Simulation summary

crystal & symmetry & case & theory & atomic volume [Å³/atom] & lab value \\
\hline
Al2 Co3 Ge1 O8 & Imm2 & -1.5% uniaxial strain along [100] & PET-OMat-S (machine-learned potential) & 10 & - \\
In2Ga4PAs5 & Pm & - & PET-MAD-S 1.6 (machine-learned potential) & 24 & - \\
ordered Ga$_{1.5}$Al$_{0.5}$O$_3$ & Cm & -1.2% uniaxial strain along [010] & GFN1-xTB (tight binding) & 11 & - \\
Cu1 O6 Sn5 & P4mm & +2.4% biaxial strain in the (001) plane & LDA & 16 & - \\
Ge1 Hf1 S4 & Cmmm & at 1 GPa & PBE & 21 & - \\
B2 YZn & Pm-3m & -2% biaxial strain in the (111) plane & LDA & 20 & unstrained YZn (Pm-3m): volume = 22.90 Å³/atom (diffraction) \\
ordered Pd$_2$Ge$_{0.5}$Si$_{0.5}$ & P-6m2 & at 4.5 GPa & PBE & 14 & - \\
MgHg2S2Se & P3m1 & - & PBE & 27 & - \\